Task: estimate the HISS result for Sc$_{4}$S in R$\bar{3}$m, No. 166 (2 GPa).
Answer: V/N 22 Å^3/atom

Task: estimate the PET-MAD-S 1.6 (machine-learned potential) result for CdAlSbSe in R3m, No. 160.
Answer: V/N 29 Å^3/atom

Q: What does r2SCAN+D3(BJ) give for TaNbCSe$_{2}$ in C2/m, No. 12?
A: The V/N is 17 Å^3/atom.

Task: estimate the r²SCAN result for IrCu$_{2}$Al in F$\bar{4}$3m, No. 216.
Answer: V/N 13 Å^3/atom

Q: What does PBEsol give for GeSb$_{2}$Se$_{2}$Te$_{2}$ in R$\bar{3}$m, No. 166?
A: The V/N is 26 Å^3/atom.

Task: estimate the PBEsol result for Au3In in Pm-3m.
Answer: V/N 18 Å^3/atom
In the lab, Au3In (Pmmn) shows a volume of 17.98 Å³/atom (diffraction).

Task: estimate the r2SCAN+rVV10 result for CaIr$_{2}$BP in I4mm, No. 107.
Answer: V/N 15 Å^3/atom

Q: What does PET-OMat-S (machine-learned potential) give for Ru3Ni2 in Cmmm?
A: The V/N is 13 Å^3/atom.

Task: estimate the PBEsol result for AgIn$_{2}$ in P4/mmm, No. 123.
Answer: V/N 22 Å^3/atom
In the lab, AgIn2 (I4/mcm) shows a volume of 22.17 Å³/atom (diffraction).

Q: What does PBEsol give for Al$_{2}$NP in Cm, No. 8?
A: The V/N is 15 Å^3/atom.

Q: What does HISS+SOC give for Ca$_{2}$ZnC$_{3}$N$_{6}$ in C2/m, No. 12 (16 GPa)?
A: The V/N is 11 Å^3/atom.

Task: estimate the MACE-MPA-0 (machine-learned potential) result for Ni$_{2}$PtCo in P4/mmm, No. 123.
Answer: V/N 12 Å^3/atom

Q: What does HSE06+D3(BJ) give for Pt$_{3}$SSe$_{2}$Te$_{3}$ in P3m1, No. 156 (+3% [1$\bar{1}$00] uniaxial strain)?
A: The V/N is 21 Å^3/atom.

Q: What does PBE0 give for ordered Mg$_{0.4}$Zn$_{0.6}$S$_{0.8}$Se$_{0.2}$ in I$\bar{4}$m2, No. 119?
A: The V/N is 22 Å^3/atom.

Task: estimate the BEEF-vdW result for Au$_{5}$Ag in Cmmm, No. 65 (+1% [010] uniaxial strain).
Answer: V/N 19 Å^3/atom

Q: What does PET-OMAD-S (machine-learned potential) give for Sr$_{3}$Au$_{2}$Mg$_{2}$P$_{4}$ in P$\bar{3}$m1, No. 164?
A: The V/N is 23 Å^3/atom.

Task: estimate the HSE06 result for Cs$_{2}$AgAs in Cmcm, No. 63.
Answer: V/N 38 Å^3/atom

Task: estimate the HSE06 result for Sc$_{2}$RuPd in P4/mmm, No. 123.
Answer: V/N 17 Å^3/atom

Task: estimate the PET-OMat-S (machine-learned potential) result for FePt$_{2}$Ni in P4/mmm, No. 123 ((001) in-plane biaxial strain of +0.5%).
Answer: V/N 14 Å^3/atom

Task: estimate the PBEsol result for K2CdBr2Cl2 in C2/m.
Answer: V/N 30 Å^3/atom

Task: estimate the PBEsol result for ordered MgSe$_{0.5}$Te$_{0.5}$ in P3m1, No. 156 ((0001) in-plane biaxial strain of -1.5%).
Answer: V/N 29 Å^3/atom

Q: What does r²SCAN give for Ag$_{2}$HgSnSTe$_{3}$ in Cm, No. 8?
A: The V/N is 31 Å^3/atom.

Task: estimate the r²SCAN result for PdPtAgGa in I4/mmm, No. 139 ((001) in-plane biaxial strain of -2%).
Answer: V/N 15 Å^3/atom

Q: What does PET-MAD-S 1.6 (machine-learned potential) give for HfPd$_{2}$Si in P6$_{3}$/mmc, No. 194?
A: The V/N is 16 Å^3/atom.

Task: estimate the HSE06 result for FePTe in P21/c.
Answer: V/N 16 Å^3/atom

Task: estimate the r²SCAN result for Rb2NaRhI4Br2 in C2/m (at 2 GPa).
Answer: V/N 33 Å^3/atom

Task: estimate the r²SCAN result for Ag$_{2}$HgGeS$_{3}$Se in Cm, No. 8.
Answer: V/N 24 Å^3/atom

Q: What does r²SCAN give for CdSn$_{4}$Se$_{5}$ in I4/m, No. 87?
A: The V/N is 27 Å^3/atom.

Task: estimate the PBEsol result for Ni4HgSb in C2/m.
Answer: V/N 13 Å^3/atom

Task: estimate the MS2 result for TiNi$_{2}$Al$_{3}$ in P4/mmm, No. 123.
Answer: V/N 13 Å^3/atom

Q: What does PET-MAD-S 1.6+D3(BJ) (machine-learned potential) give for KRbMg$_{3}$GeP$_{4}$ in P2, No. 3 (-1.2% [001] uniaxial strain)?
A: The V/N is 24 Å^3/atom.

Task: estimate the PET-MAD-S 1.6 (machine-learned potential) result for InGaAl4P6 in P3m1.
Answer: V/N 21 Å^3/atom